With r²SCAN, we obtain for ZnGeAs$_2$ (space group #115) a lowest optical phonon at the zone centre (negative if imaginary) of 74.18 cm⁻¹, a mean lattice thermal conductivity at 300 K of 25.58 W/(m K), a lattice thermal conductivity across the c axis at 300 K of 27.01 W/(m K), a lattice thermal conductivity along the c axis at 300 K of 22.71 W/(m K) and a mean lattice thermal conductivity at 300 K with a single isotope of each element of 26.70 W/(m K). In experiments on ZnGeAs2 (I-42d), the thermal conductivity is 10.5 W/(m K) (298 K), the thermal conductivity is 11.3 W/(m K) (298 K) and the thermal conductivity is 11 W/(m K) (300 K). With HSE06+D3, we obtain for RhClIBr (space group #5) a density of 5.098 g/cm³, a mean distance to the nearest neighbour of 2.451 Å, a lattice constant a of 6.463 Å, a lattice constant b of 10.85 Å, a lattice constant c of 6.666 Å and a β of the conventional cell of 105.9 °. With mBEEF, we obtain for K2CdSnS4 (space group I-4) (at 1 GPa) a volume of 28.5 Å³ per atom. With PET-OMAD-S+D3(BJ) (machine-learned potential), we obtain for ordered CaSe$_{0.8}$Te$_{0.2}$ (space group #87) (-1% (001) biaxial strain) an energy relative to the unstrained cell of 2.292 meV/atom and a mean in-plane stress, positive in tension of -1.493 GPa. Calculations on RbHI$_2$ (space group #15) with r²SCAN+rVV10 yield a mean electron mass of 0.38 electron masses. Calculations on Li5Br4F (space group R-3m) with PBEsol yield a mean electron mass of 0.60 electron masses. With PET-OMat-S (machine-learned potential), we obtain for thallium tantalum sulfide (Tl$_3$TaS$_4$) (space group #217) a volume of 30.3 Å³ per atom. Experiment gives Tl3TaS4 (I-43m) a volume of 28.20 Å³/atom (diffraction). Calculations on the Mn-Rh-In compound MnRh$_2$In (space group #166) with r²SCAN+rVV10 yield a volume of 15.1 Å³ per atom. With SevenNet-l3i5 (machine-learned potential), we obtain for LaNaOSe (space group #129) a volume of 21.4 Å³ per atom. Calculations on YCu2Ga3 (space group P6/mmm) with PET-MAD-S 1.6 (machine-learned potential) yield a shear modulus (Hill average) of 48.91 GPa, a Young's modulus (Hill average) of 123.1 GPa, an elastic constant C11 of 137.0 GPa, an elastic constant C12 of 50.60 GPa, an elastic constant C13 of 50.26 GPa and an elastic constant C33 of 197.1 GPa. Calculations on the Ba-Ca-Cu-In compound BaCaCu$_4$In$_2$ (space group #25) with HSE06 yield a volume of 22.2 Å³ per atom. With r²SCAN, we obtain for MgZnGeSe$_4$ (space group #82) an energy of formation of -0.78 eV per atom. With HISS, we obtain for Ti$_3$Ir$_2$AuGa$_2$Al (space group #38) a calculated band gap of 0.00 eV. Calculations on Y4AsSbBi2 (space group P2/m) with PET-MAD-S 1.6 (machine-learned potential) yield an energy of formation of -1.35 eV per atom. Calculations on barium magnesium platinum oxide (BaMgPt$_2$O$_6$) (space group #38) with TASK (remark: doubtful) yield a mean electron mass of 2.08 electron masses. Calculations on the Fe-Ni-Cu compound FeNi$_2$Cu (space group #123) (lattice fixed to that of FePd$_2$Cu) with PBEsol yield a lowest optical phonon at the zone centre (negative if imaginary) of 105.8 cm⁻¹.